At the GFN1-xTB (tight binding) level, WSe2 [P-6m2] (at 8 GPa) shows a mean atomic volume of 18.6 Å³/atom. When WSe2 (P63/mmc) at ambient pressure is measured, the volume is 20.15 Å³/atom (diffraction).
At the DFT (PBEsol) level, Mo₂Ba₂NO₅ [P4/mmm] shows a mean atomic volume of 12.9 Å³/atom.